DFT results

* 1T-HfS$_{2}$, biaxial ε$_{∥}$ = +3%, (0001) plane: HSE06@PBE calculated electronic band gap 1.95 eV; vs measured: unstrained HfS2 (1T octahedral layered, P-3m1): band gap = 1.96 eV
* AuAsF$_{4}$ (Cmmm, No. 65), using the AuSbF$_{4}$ cell parameters: optB88-vdW calculated electronic band gap 0.58 eV
* tetragonal intermetallic HfNbCr2Mo4 (P4/mmm), keeping the HfNbW2Mo4 lattice: AM05 calculated electronic band gap 0.00 eV
* CaSO$_{4}$ (F$\bar{4}$3m, No. 216), ε_[111] = +2%, uniaxial: DFT-HSE06 calculated electronic band gap 6.53 eV
* ZrNiSi$_{2}$ (Pmn2$_{1}$, No. 31), biaxial ε$_{∥}$ = -0.5%, (010) plane: SCAN calculated electronic band gap 0.00 eV
* Fe$_{7}$Pt$_{8}$Ni (Cmmm, No. 65): DFT-PBE calculated electronic band gap 0.00 eV
* ordered Sr$_{0.5}$Ca$_{0.5}$F$_{2}$ (R$\bar{3}$m, No. 166), +3% (0001) biaxial strain, out-of-plane dimension fixed: B3LYP calculated electronic band gap 9.02 eV
* GeSe, sheet: rev-vdW-DF2 calculated electronic band gap 1.18 eV
* ferroelectric LiNbO$_{3}$ (R3c, No. 161), ε_[0001] = -0.8%, uniaxial: GLLB-SC calculated electronic band gap 6.03 eV; vs measured: LiNbO3 (R3c): optical gap = 3.72 eV (single crystal, undoped)
* anatase-type SnO$_{2}$, biaxial ε$_{∥}$ = -1.2%, (001) plane: HSE06@PBE calculated electronic band gap 3.34 eV; vs measured: unstrained SnO2 (phase not stated): band gap = 3.5 eV (before swift heavy ion irradiation)
* Zr$_{2}$TiGeO$_{8}$ (Cm, No. 8): DFT (LDA) calculated electronic band gap 2.83 eV
* Zn$_{6}$GaAl$_{3}$O$_{12}$ (Cm, No. 8), ε_[001] = +1%, uniaxial: DFT-r2SCAN calculated electronic band gap 1.97 eV
* NaMgHBr$_{2}$ (Pmmm, No. 47), at a pressure of 0.5 GPa: GW (G0W0@PBE) calculated electronic band gap 5.71 eV
* BaBi2HfO6 (R32): DFT-PBE calculated electronic band gap 1.02 eV
* MoWSe4 (P-6m2), on the lattice of MoWS4: rev-vdW-DF2 calculated electronic band gap 0.56 eV; vs measured: Mo0.5W0.5Se2 (monolayer, P63/mmc): optical gap = 1.63 eV (monolayer, 12 K, photoluminescence)
* Li$_{2}$BiNbO$_{6}$ (R3, No. 146): GW (G0W0@PBE) calculated electronic band gap 2.67 eV
* cubic PbTiO3 (Pm-3m): GW (G0W0@PBE) calculated electronic band gap 2.82 eV
* ZrPtGe (F$\bar{4}$3m, No. 216): GW (G0W0@PBE) calculated electronic band gap 1.52 eV
* ordered CdS$_{0.5}$Se$_{0.5}$ (P$\bar{4}$m2, No. 115), uniaxially strained by +2% along [100], zero transverse strain: PBEsol+D3 calculated electronic band gap 0.82 eV
* TaWMo$_{2}$S$_{8}$ (Pmm2, No. 25), ε_[100] = +1.2%, uniaxial: GFN1-xTB (tight binding) calculated electronic band gap 0.00 eV
* B1 LiCl: GW (G0W0@LDA) calculated electronic band gap 8.97 eV; vs measured: band gap = 9.4 eV (rock salt, mostly low-temperature values)
* ordered CdSe$_{0.5}$Te$_{0.5}$ (R3m, No. 160), biaxial ε$_{∥}$ = +2.4%, (0001) plane: HSEsol calculated electronic band gap 0.90 eV
* WVO$_{4}$ (Cmmm, No. 65), collinear AFM, moments changing sign from one (001) plane to the next: DFT-PBEsol calculated electronic band gap 0.00 eV
* TiNb$_{2}$N$_{3}$ (P4/mmm, No. 123), sheared by +3.38% between the [110] and [001] axes: DFT (LDA) calculated electronic band gap 0.00 eV